Computed values

Calculations on the (110) surface of SnS in Pnma (5.6 Å film) with PBEsol yield an E_surf of 0.48 J m⁻².

Calculations on the (110) face of W5Mo2 intermetallic in C2/m, no. 12 (thickness t = 12.9 Å) with PBEsol yield an E_surf of 3.70 J m⁻².

Calculations on an In dopant on a Ga site (In(Ga)) (next to 2 As and 2 Sb) in Ga3AsSb2 in Cm, no. 8 (sublattice concentration 1/15) with PBE+D3(BJ) yield a substitution energy of 0.18 eV.

Calculations on tantalum tungsten molybdenum phosphide (TaWMoP3) in Amm2, no. 38 with WC yield a density of states within about 0.4 eV of the Fermi energy of 0.410 states/eV per atom.

Calculations on neutral F at an interstitial site (F(i)) in α-tellurium dioxide in P4_12_12, no. 92 (supercell size: 24 atoms) with r2SCAN yield a total magnetic moment per cell of 1 Bohr magnetons and a largest on-site spin moment of 0.236 Bohr magnetons.

As measured, NiSi (Pnma) has a volume of 12.10 Å³/atom (diffraction). Calculations on nickel monosilicide (NiSi) in Pmmn, no. 59 with SevenNet-0 (machine-learned potential) (remark: doubtful: it relaxed to a cell whose proportions differ from the given one's by over 8%) yield a volume of 11.7 Å³ per atom.

With HSE06, we obtain for the B8 magnesium telluride(10-10) surface (thickness t = 7.2 Å) a conduction band minimum below the vacuum level of 3.89 eV.

With AM05, we obtain for a neutral missing Si atom (v(Si)) (next to 1 Ge, 1 Si and 2 Sn) in Sn2GeSi9 in P31m, no. 157 (36-atom supercell, elemental reference states) (remark: doubtful: it includes the strain energy of another functional's geometry) a formation energy of 1.51 eV.

With LDA, we obtain for titanium iridium silicide (TiIrSi) in Pnma, no. 62 a computed electronic band gap of 0.00 eV.

With MACE-MPA-0 (machine-learned potential), we obtain for monoclinic GaAlO3 in C2/m, no. 12 a volume of 10.2 Å³ per atom.

Calculations on a neutral missing Se atom (v(Se)) in ordered Cd0.5Hg0.5S0.5Se0.5 in R3m, no. 160 (supercell size: 28 atoms) with LDA yield a computed largest eigenvalue gap in the neighborhood of the Fermi level of 0.985 eV and a computed gap between the highest occupied and lowest unoccupied levels of 0.985 eV.

Calculations on a neutral missing In atom (v(In)) (site 1 of 3) in ordered In0.5Al0.5N in P3m1, no. 156 (supercell size: 36 atoms) with r2SCAN yield an average outward breathing displacement of the defect's nearest neighbours of 0.057 Å and a displacement d_max of the most displaced host atom of 0.160 Å.

With PBE, we obtain for the (100) face of zirconium tin telluride (ZrSnTe) in P4/nmm, no. 129 (thickness t = 8.2 Å) (remark: doubtful) a density of states within about 0.2 eV of the Fermi energy of 0.357 states/eV per atom.

Calculations on In2AlSb3 in P3m1 with PBE yield a lattice parameter a of 4.598 Å and a unit-cell edge length c of 11.26 Å.

With HSE06@PBE, we obtain for potassium thallium chloride (KTlCl2) in P4/mmm, no. 123 a computed electronic band gap of 3.60 eV.

Calculations on the CrB-type nickel monoboride(001) surface (thickness t = 4.5 Å) with PBE yield a work function φ of 5.12 eV.